Simulation summary

Experiment gives unstrained TiO2 (anatase, I41/amd) a smallest direct gap of 3.98 eV (experiment quoted from earlier work). With DFT (r2SCAN), we obtain for anatase titanium dioxide (uniaxially strained by +0.5% along [110]) a calculated smallest direct gap of 2.815 eV.